Calculations on the cesium indium telluride CsIn$_{5}$Te$_{8}$ (space group P2) (temperature: 600, bands: hse06, carriers: holes, doping: 19) with AMSET without the carriers' screening of phonons (r²SCAN's bands fitted to HSE06's, with spin-orbit coupling) yield an AMSET hole drift mobility at T = 600 K of 4 cm2/V·s, a hole drift mobility along the second-best axis at T = 600 K from AMSET of 6 cm2/V·s, a fraction of hole scattering due to polar phonons in the pure crystal at 600 K of 85 %, a Fröhlich scattering rate for holes in the pristine material at 600 K of 339.6 per ps, a hole mobility at p = 10¹⁹ cm⁻³ and 600 K (AMSET) of 3 cm2/V·s and an AMSET-predicted p-type electrical conductivity at a carrier density of 10¹⁹ cm⁻³ and T = 600 K of 6 S/cm.
In the lab, Cs2SbBr6 (I41/amd) shows a formation enthalpy of -268.3 kcal/mol (298 K). Calculations on Cs$_{2}$SbBr$_{6}$ (space group Fm-3m) with r²SCAN+rVV10 yield a formation energy from the elements of -1.33 eV per atom.
With r²SCAN+U, we obtain for CuTiO$_{3}$ (copper titanate) (space group P2$_{1}$/c) a magnetization M of 0.00 μ_B/atom.
Calculations on zincblende cadmium telluride with r²SCAN+rVV10 with the gap of HSE06, with independent particles yield a 193 nm k value of the film of 1.98 and a 193 nm refractive index (RI) of the film of 2.01.
Calculations on intermetallic WMo$_{2}$Tc$_{3}$Al (space group P4/mmm) with the Boltzmann equation for a metal (r²SCAN, scaled by Ziman's formula, with PBEsol's spin-orbit correction) yield a phonon-limited resistivity at 77 K from the Ziman formula (r2SCAN, including any spin-orbit correction) of 2.52 micro-ohm cm.
With r²SCAN+rVV10, quasi-harmonic to first order, we obtain for the copper scandium telluride CuScTe$_{2}$ (space group P3m1) a r²SCAN orientation-averaged coefficient of linear thermal expansion at 300 K of 12.5 ppm/°C, an average linear thermal expansion coefficient from 300 to 1000 K calculated with r2SCAN of 12.9 ppm/°C, an average Grüneisen parameter at 300 K (r2SCAN) of 1.48 and a constant-volume thermal pressure coefficient at 300 K from the r2SCAN functional of 2.30 MPa/K.
Calculations on intermetallic Sc$_{4}$Mo$_{3}$ (space group R-3) with r²SCAN, from the Fermi surface yield a mean plasma frequency of 1.57 eV.
With r²SCAN, we obtain for Sn$_{7}$Ba$_{4}$K$_{2}$Sb$_{2}$O$_{24}$ (space group P-1) a magnetization M of 0.00 μ_B/atom.
Calculations on intermetallic Rb$_{2}$Ag$_{5}$Au$_{5}$ (space group Pmmm) with r²SCAN yield a formation energy from the elements of -0.14 eV per atom.
Calculations on intermetallic Fe$_{4}$CoNi$_{2}$ (space group R-3m) with r²SCAN yield a mass per unit volume of 8.30 g/cc, an E$_{compound}$ − E$_{competing}$ phases of 68 meV per atom, a cohesive energy of the solid of 4.72 eV per atom and a N(E$_{F}$) of 0.88 per eV per atom.
With r²SCAN+rVV10, we obtain for Al$_{3}$CuO$_{2}$N$_{2}$ (space group P-3m1) a formation energy from the elements of -1.94 eV per atom.
With r²SCAN+rVV10, we obtain for Ag$_{2}$ZrP$_{2}$O$_{8}$ (space group P-3) a mass per unit volume of 4.53 g/cc, an E$_{compound}$ − E$_{competing}$ phases of 52 meV per atom and a cohesive energy of the solid of 5.50 eV per atom.
With r²SCAN+rVV10, we obtain for TiLiNaOF$_{4}$ (space group Pnma) a magnetization M of 0.00 μ_B/atom.
With Meep, on r²SCAN+rVV10 with the gap of HSE06, we obtain for the sodium lithium telluride NaLiTe (space group Pnma) a 193 nm extinction ratio as a wire-grid polarizer of 23.3 dB and a wire grid polarizer transmission (193 nm) of 31 %.
Calculations on Ga$_{4}$ZnP$_{4}$S (space group R3m) with r²SCAN+rVV10 yield a magnetization M of 0.00 μ_B/atom.
With r²SCAN, we obtain for the (211) face of ScNi$_{2}$B$_{2}$C (scandium nickel borocarbide) (space group P4/mmm) (NSP calculation) an electron work function of 4.22 eV.
With phonons alone in r²SCAN, at 300 K, we obtain for the sodium calcium nitride Na$_{5}$Ca$_{2}$N (space group R-3m) (spin-orbit: if heavy) a resistivity due to phonon scattering at 300 K, calculated with the r2SCAN functional and any correction for spin-orbit interaction of 5.14 micro-ohm cm and an electron MFP at 300 K (r²SCAN, incl. SOC correction if any) of 34.5 nm.
Calculations on the titanium vanadium carbide Ti$_{4}$VC$_{5}$ (space group R-3m) with r²SCAN yield an incompressibility of 275 GPa.
With r²SCAN, we obtain for the scandium hafnium nitride Sc$_{3}$Hf$_{4}$N$_{8}$ (space group C2/m) a magnetization M of 0.00 μ_B/atom.
Calculations on Be$_{24}$Mg$_{6}$Se$_{25}$S$_{5}$ (space group P-4m2) with r²SCAN+rVV10 yield a mass per unit volume of 3.81 g/cc, an E$_{compound}$ − E$_{competing}$ phases of 40 meV per atom and a cohesive energy of the solid of 4.18 eV per atom.
With harmonic phonons in HSE06 (as a correction to r²SCAN's), we obtain for TaZrPbTlO$_{6}$ (space group R3m) (element: Zr) a minimum Γ-point optical mode frequency with the HSE06 hybrid functional (imaginary modes negative) of 50 cm⁻¹, a HSE06 highest zone-center phonon frequency without the non-analytical correction of 853 cm⁻¹, a HSE06 frequency of the lowest cell-doubling zone-boundary mode (imaginary modes shown as negative) of 27 cm⁻¹, a frequency of the most unstable phonon mode in HSE06 (negative, or 0 if all modes are stable) of 0 cm⁻¹, a highest HSE06 phonon frequency of 856 cm⁻¹ and a HSE06 mean phonon frequency ⟨ω⟩ of 283 cm⁻¹.
In the lab, SnS (Pnma) shows a volume of 24.31 Å³/atom (diffraction). With HSE06+D3, we obtain for SnS (tin monosulfide) (space group Pnma) a volume per atom of 23.1 A^3/atom.
Calculations on BiAsO$_{4}$ (bismuth arsenate) (space group C2/c) with r²SCAN+rVV10 with the gap of HSE06, with independent particles yield a largest principal value of the long-wavelength refractive index n$_{∞}$ of 2.30 and an effective single-oscillator energy of 8.3 eV.
Calculations on InGeTaO$_{6}$ (space group P4$_{2}$nm) with r²SCAN yield a magnetization M of 0.00 μ_B/atom.